First-principles data

BaAlGaO4 [Cc]
functional: DFT (r2SCAN)
calculated band gap: 4.2 eV

rhombohedral GeSb2Se4 [R-3m, rhombohedral], at a pressure of 1.5 GPa
functional: HISS+SOC
calculated band gap: 0.2 eV

tetragonal Rh6CuNiAl4 [I4/mmm, tetragonal]
functional: hybrid DFT (HSE06)
calculated band gap: 0.0 eV

orthorhombic Ba2Pd2SiGe5 [Amm2, orthorhombic], strained +1.2% in shear between [010] and [100]
functional: hybrid DFT (HSE06)
calculated band gap: 0.0 eV

stannite Cu2ZnGeS4 [I-42m, tetragonal]
functional: DFT-PBEsol
calculated band gap: 0.4 eV
measured: band gap 2.25 eV (stannite, 300 K, direct)

rhombohedral Nb2Ru3Co [R-3m, rhombohedral]
functional: hybrid DFT (HSE06)
calculated band gap: 0.0 eV

trigonal WVS3Se [P3m1, trigonal], biaxially strained by +1.5% in the (0001) plane
functional: HSE06+D3(BJ)
calculated band gap: 0.0 eV

tetragonal PtCuAl2 [I4/mmm, tetragonal]
functional: rVV10
calculated band gap: 0.0 eV

La4Sc [R-3m]
functional: DFT-PBEsol
calculated band gap: 0.0 eV

tetragonal Sr4PtAu [P4/mmm, tetragonal]
functional: hybrid DFT (HSE06)
calculated band gap: 0.0 eV

trigonal GeS [P3m1, trigonal]
functional: LDA (VWN)
calculated band gap: 0.5 eV
measured: GeS (phase not stated): band gap 1.65 eV (direct)

Rb2ZrBr6 [Fm-3m]
functional: RS-DDH
calculated band gap: 5.0 eV

tetragonal Hf3CuZn2 [P4/mmm, tetragonal]
functional: DFT-PBEsol
calculated band gap: 0.0 eV

Mg2SeTe [R-3m], +1% uniaxial strain along [1-100], other dimensions held
functional: hybrid DFT (HSE06)
calculated band gap: 1.1 eV

tetragonal AgCuAlGaTe4 [I-4, tetragonal]
functional: DFT (LDA)
remark: doubtful: the gap is so narrow that the bands may be crossed or inverted
calculated band gap: 0.1 eV

cubic LaNiBi [F-43m, cubic]
functional: HISS+SOC
calculated band gap: 0.4 eV

TlSe-type InGaSe2
functional: DFT-PBEsol
calculated band gap: 0.0 eV

rhombohedral PbMgC2O6 [R-3, rhombohedral]
functional: mBJ
calculated band gap: 6.0 eV

rhombohedral SrBi2ZrO6 [R-3, rhombohedral]
functional: DD-RSH-CAM
calculated band gap: 4.7 eV

tetragonal Rb3KS2 [P-4m2, tetragonal]
functional: hybrid DFT (HSE06)
calculated band gap: 2.9 eV

α-Co [P63/mmc, hexagonal], strained +4.5% in shear between [1-100] and [0001]
functional: hybrid DFT (HSE06)
remark: doubtful: it relaxed to a cell whose proportions differ from the given one's by over 8%
calculated band gap: 0.0 eV
measured: unstrained Co (P63/mmc): band gap 0 eV (a metal, no gap)

rhombohedral ScInS2 [R3m, rhombohedral], biaxially strained by -3.6% in the (0001) plane
functional: hybrid DFT (HSE06)
calculated band gap: 0.7 eV

tetragonal AlLa3Y2 [P4/mmm, tetragonal]
functional: vdW-DF-cx
calculated band gap: 0.0 eV

NaCl-type CdS, uniaxial strain ε = +1% along [110]
functional: hybrid DFT (HSE06)
calculated band gap: 1.2 eV
measured: unstrained CdS (phase not stated): band gap 2.4 eV (direct, bulk)

orthorhombic RbLiCl2 [Cmcm, orthorhombic]
functional: DFT-PBEsol
calculated band gap: 5.1 eV

monoclinic Ag4AuSn [C2, monoclinic]
functional: DFT (LDA)
calculated band gap: 0.0 eV

tetragonal BeZn3Te4 [P-4m2, tetragonal]
functional: DFT (r2SCAN)
calculated band gap: 2.2 eV

monoclinic In2Ti2O7 [C2/m, monoclinic]
functional: DD-RSH-CAM
calculated band gap: 6.2 eV

orthorhombic SnCl2 [P212121, orthorhombic], with the lattice vectors of GeCl2
functional: hybrid DFT (HSE06)
calculated band gap: 3.3 eV
measured: unstrained SnCl2 (Pnma): band gap 3.9 eV

tetragonal Pt2AgGa [I4/mmm, tetragonal]
functional: DFT-PBEsol
calculated band gap: 0.0 eV

orthorhombic Sc3S [Cmcm, orthorhombic]
functional: DFT (LDA)
calculated band gap: 0.0 eV

monoclinic SnGe3Se4 [Pm, monoclinic]
functional: hybrid DFT (HSE06)
calculated band gap: 1.2 eV